Computed values

Formula	Symmetry	System	Theory	Result	measured
FeSbO4	I41md	spins alternating (001) planes	HSEsol	calculated smallest direct gap 2.860 eV; highest spin magnetic moment among all atomic sites 4.215 Bohr magnetons	-
CaCsP	P4/nmm	-	HSE06	calculated smallest direct gap 2.666 eV; Voigt–Reuss–Hill shear modulus 12.73 GPa; isotropic Young's modulus in the Voigt–Reuss–Hill (VRH) scheme 32.28 GPa; elastic stiffness c11 51.21 GPa; elastic stiffness c12 7.49 GPa; elastic stiffness c13 14.69 GPa	-
ordered Cd0.5Zn0.5S0.5Se0.5	R3m	-	vdW-DF-C09	calculated smallest direct gap 0.819 eV	Cd0.5Zn0.5S0.5Se0.5 (wurtzite, P63mc): band gap 2.43 eV (film, 300 K, optical transmission)
Ge2Se3Sr	Immm	constrained to the SrSn2Se3 lattice	HSE06	calculated smallest direct gap 1.783 eV	-